A (10-10) film of La2Ir (about 11 Å thick, with Lu for the outermost La) was studied in r²SCAN, where its WF equals 3.06 eV. Within r²SCAN, Au3SnSb2(100) in I4/mmm (4.0 Å film) is found to have a WF of 4.55 eV. Within GGA-PBEsol, the (010) surface of MnFe3Co in Cm (5.9 Å film) is found to have a WF of 4.99 eV. CaMgLa2(110) in P4mm (7.8 Å film) was studied in HSE, where its WF equals 2.85 eV. LaZrNi2Ge2(11-20) in P-3m1 (4.2 Å film) was studied in HISS, where its WF equals 3.65 eV. Within BEEF-vdW, PtSn4(100) in P4/nbm (9.7 Å film) is found to have a WF of 4.38 eV. As measured, PtSn4 (orthorhombic PtSn4, Ccce) has a work function of 4.7 eV (film, (010) face, photoemission secondary electron cut-off). Within GGA-PBEsol, CaLa2Zn(010) in Immm (10.8 Å film) is found to have a WF of 2.95 eV. The (11-20) surface of ScAgGa in P63/mmc (4.4 Å film) was studied in r²SCAN, where its WF equals 4.07 eV.